crystal  symmetry  system  theory  result  lab value
AlIn5P6  #6  -  DFT-HSE06  unit-cell parameter a 7.135 Å; unit-cell parameter b 4.119 Å; c-axis length 10.09 Å; crystallographic density Dx 4.406 g/cc; average nearest-neighbor distance 2.488 Å; cell angle beta (conventional cell) 90.03 deg  -
AgMnS2  P63/mmc  -  DFT-PBEsol  unit-cell parameter a 3.243 Å; c-axis length 14.68 Å; crystallographic density Dx 5.639 g/cc; average nearest-neighbor distance 2.301 Å  -
MoNbTe4  #164  (0001) plane strained biaxially by +2%  r²SCAN+rVV10  unit-cell parameter a 3.689 Å; c-axis length 27.72 Å; crystallographic density Dx 7.108 g/cc; average nearest-neighbor distance 2.777 Å; minimum first-shell coordination distance d_min of Te 2.753 Å; longest center-to-vertex distance in the Te coordination polyhedron 2.802 Å  -
Pb4Na2Rb2SbAs3  #8  (001) plane strained biaxially by +1%  DFT-HSE06  unit-cell parameter a 25.80 Å; unit-cell parameter b 4.400 Å; c-axis length 7.502 Å; crystallographic density Dx 5.683 g/cc; average nearest-neighbor distance 2.963 Å; minimum first-shell coordination distance d_min of Pb 2.800 Å  -
Rb2AgRhF6  Fm-3m  -  DFT-HSE06  unit-cell parameter a 8.777 Å; crystallographic density Dx 4.870 g/cc; average nearest-neighbor distance 2.251 Å  -
Ga8As7Sb  #121  -  DFT-r2SCAN  unit-cell parameter a 5.730 Å; c-axis length 22.89 Å; crystallographic density Dx 5.319 g/cc; average nearest-neighbor distance 2.468 Å  -
Cd4S3Se  #31  -  DFT-HSE06  unit-cell parameter a 8.434 Å; unit-cell parameter b 7.302 Å; c-axis length 6.855 Å; crystallographic density Dx 4.915 g/cc; average nearest-neighbor distance 2.563 Å  -
MgB2GeO6  #148  -  DFT-HSE06  unit-cell parameter a 4.569 Å; c-axis length 14.42 Å; crystallographic density Dx 4.099 g/cc; average nearest-neighbor distance 1.501 Å  -
Ga2Se2Te  I41md  -0.75% biaxial strain in the (001) plane  DFT-HSE06  unit-cell parameter a 7.294 Å; c-axis length 10.93 Å; crystallographic density Dx 4.855 g/cc; average nearest-neighbor distance 2.454 Å; minimum first-shell coordination distance d_min of Te 2.561 Å; longest center-to-vertex distance in the Te coordination polyhedron 2.561 Å  unstrained Ga2Se2Te (I41md): a = 7.261, c = 10.72 Å (diffraction)
Mn3Ga2VO8  C2/m  -  PBE+U  unit-cell parameter a 10.38 Å; unit-cell parameter b 6.014 Å; c-axis length 6.214 Å; cell angle beta (conventional cell) 124.2 deg  -
TiCr2S6  C2/m  -1.5% uniaxial strain along [010]  rVV10  unit-cell parameter a 12.54 Å; unit-cell parameter b 3.346 Å; c-axis length 8.080 Å; crystallographic density Dx 3.503 g/cc; average nearest-neighbor distance 2.368 Å; minimum first-shell coordination distance d_min of S 2.353 Å  -
In2Al4P3Sb3  P3m1  -  DFT-r2SCAN  unit-cell parameter a 4.209 Å; c-axis length 20.73 Å; crystallographic density Dx 4.154 g/cc; average nearest-neighbor distance 2.497 Å  -
Ni4PdCoPt2Si4  #38  (001) plane strained biaxially by +0.5%  DFT-r2SCAN  unit-cell parameter a 3.505 Å; unit-cell parameter b 7.025 Å; c-axis length 11.97 Å; crystallographic density Dx 10.17 g/cc; average nearest-neighbor distance 2.289 Å; minimum first-shell coordination distance d_min of Pt 2.334 Å  -
AlFe14Mn  #65  +1.5% axial strain in the [001] direction  DFT-PBEsol  unit-cell parameter a 5.553 Å; unit-cell parameter b 7.915 Å; c-axis length 8.025 Å; crystallographic density Dx 8.134 g/cc; average nearest-neighbor distance 2.412 Å; minimum first-shell coordination distance d_min of Al 2.417 Å  -
21R-SiC  #160  -  DFT-r2SCAN  unit-cell parameter a 3.078 Å; c-axis length 52.85 Å; crystallographic density Dx 3.224 g/cc; average nearest-neighbor distance 1.885 Å; minimum first-shell coordination distance d_min of Si 1.884 Å; longest center-to-vertex distance in the Si coordination polyhedron 1.893 Å  a = 3.073, c = 52.78 Å (21R (ccchcch stacking), hexagonal axes); SiC (hexagonal, P63mc): density = 3.2 g/cm³ (300 K)
Al3GaP2Sb2  #38  -1% axial strain in the [001] direction  DFT-HSE06  unit-cell parameter a 4.119 Å; unit-cell parameter b 8.237 Å; c-axis length 11.54 Å; crystallographic density Dx 3.870 g/cc; average nearest-neighbor distance 2.470 Å; minimum first-shell coordination distance d_min of P 2.423 Å  -